r²SCAN gives germanium dioxide [P6_222, no. 180] (same cell size and shape as TiO2) a theoretical minimum direct energy gap of 2.170 eV. Experiment gives unstrained GeO2 (rutile, P42/mnm) a band gap of 4.68 eV.

HSEsol predicts that Li3SrAlTe4 (lithium strontium aluminum telluride) [P-43m, no. 215] ((001)-plane biaxial strain: -1%) has a theoretical minimum direct energy gap of 2.156 eV.

HSE06@PBE gives InAl2BP4 [P3m1, no. 156] (under uniaxial strain of +1.5% in the [0001] direction) a theoretical minimum direct energy gap of 0.965 eV.

optB86b-vdW gives SnGeSe2 [Cmc21] (+2.4% biaxial strain in the (100) plane) a theoretical minimum direct energy gap of 0.408 eV.

HSE06 predicts that ordered Ge0.625Si0.375 [Pm, no. 6] (remark: doubtful: the step to a band edge, which was taken from another method's bands, may not hold here) has a theoretical minimum direct energy gap of 0.872 eV.

r2SCAN+D3(BJ) predicts that ordered ZrSe1.5Te0.5 [Cm, no. 8] (remark: doubtful: the gap is so narrow that the bands may be crossed or inverted) has a theoretical minimum direct energy gap of 0.177 eV.

HSE06@PBE predicts that zinc tungstate [P2/c, no. 13] ((001)-plane biaxial strain: +0.5%) has a theoretical minimum direct energy gap of 4.700 eV.

HSE06 predicts that ordered SrZr0.5Ti0.5O3 [P4/mmm, no. 123] has a theoretical minimum direct energy gap of 3.647 eV.

HSE06@PBE gives mercuric sulfate [F-43m, no. 216] (at 8 gigapascals) a theoretical minimum direct energy gap of 4.898 eV.

GW (G₀W₀@PBE) gives Al2Se3 [R-3c] (on the lattice of Al2S3) a theoretical minimum direct energy gap of 2.895 eV. Experiment gives unstrained Al2Se3 (defect wurtzite, P63mc) a band gap of 3.1 eV (300 K).

PBE predicts that K4ZnAsP [R3m, no. 160] (+3% [11-20] uniaxial strain, lateral dimensions fixed) has a theoretical minimum direct energy gap of 0.903 eV.

GW (G₀W₀@PBEsol) gives KLaHf2O6 [Amm2] a theoretical minimum direct energy gap of 5.651 eV.

PBE gives SnWO5 (tin tungsten oxide) [I4mm, no. 107] (at 9 gigapascals) a theoretical minimum direct energy gap of 2.414 eV.

GW (G₀W₀@PBE) gives YInAlN3 [P3m1] a theoretical minimum direct energy gap of 2.775 eV.

PBE0 predicts that pre-perovskite PbTiO3 [I4/m] (-2.25% biaxial strain in the (110) plane) has a theoretical minimum direct energy gap of 4.494 eV.

GW (G₀W₀@PBE) predicts that ZrPtS4 [P2/m] (-4.5% uniaxial strain along [010], other dimensions held) has a theoretical minimum direct energy gap of 1.042 eV.

GW (G₀W₀@LDA) gives KTaO3 [Pm-3m] (+2.4% biaxial strain in the (111) plane) a theoretical minimum direct energy gap of 3.995 eV. In experiments on unstrained KTaO3 (Pm-3m), the smallest direct gap is 4.35 eV (single crystal, spectroscopic ellipsometry).

GW (G₀W₀@PBE) predicts that B3PAsSb [P3m1, no. 156] has a theoretical minimum direct energy gap of 1.943 eV.

HSE03 gives trigonal yttrium oxyfluoride a theoretical minimum direct energy gap of 6.401 eV. Experimentally, YOF (R-3m) has a band gap of 7.2 eV (powder).

PBE gives Bi2OSe2 [P4/nmm, no. 129] a theoretical minimum direct energy gap of 0.754 eV.

PBE+D3(BJ) gives zirconium disulfide [P-3m1, no. 164] a theoretical minimum direct energy gap of 1.418 eV.

HSE06 predicts that YPbPI2 [P-6m2, no. 187] (at 6 gigapascals) has a theoretical minimum direct energy gap of 0.760 eV.

GW (G₀W₀@PBE) gives PbSiC2 [R3m, no. 160] a theoretical minimum direct energy gap of 1.488 eV.

GW (G₀W₀@PBE) predicts that half-Heusler TiNiSn [F-43m] (+0.75% biaxial strain in the (001) plane) has a theoretical minimum direct energy gap of 1.547 eV.

HSE06@PBE predicts that Ca3LaTa3O12 [R3m] has a theoretical minimum direct energy gap of 4.915 eV.

HSE06@PBE gives K2CdSe2O6 [R-3m, no. 166] (+1% equibiaxial strain in (0001), other strain components zero) a theoretical minimum direct energy gap of 5.194 eV.

PBE predicts that ordered Cd0.25Hg0.25Zn0.5S [Cm, no. 8] (-3% equibiaxial strain in (100), other strain components zero) has a theoretical minimum direct energy gap of 0.946 eV.

HSE06 predicts that a 2D form of molybdenum disulfide (-1% uniaxial strain along the shortest lattice vector) has a theoretical minimum direct energy gap of 2.201 eV.

HSE06@PBE gives ordered In0.25Ga0.75Se [P3m1, no. 156] a theoretical minimum direct energy gap of 1.369 eV.

PBE gives hafnium silicate [Ima2, no. 46] (under uniaxial strain of +1% in the [100] direction) a theoretical minimum direct energy gap of 4.539 eV.

HSE06@PBE gives Si2GeO6 [C2, no. 5] a theoretical minimum direct energy gap of 6.666 eV.

PBE+D3(BJ) gives InGaS2 [R3m] a theoretical minimum direct energy gap of 0.945 eV.